Computed values

revPBE predicts that BGO (Bi4Ge3O12) [I-43d, cubic] has an average volume per atom of 16.8 A^3/atom. Experiment gives it a volume of 15.34 Å³/atom (diffraction).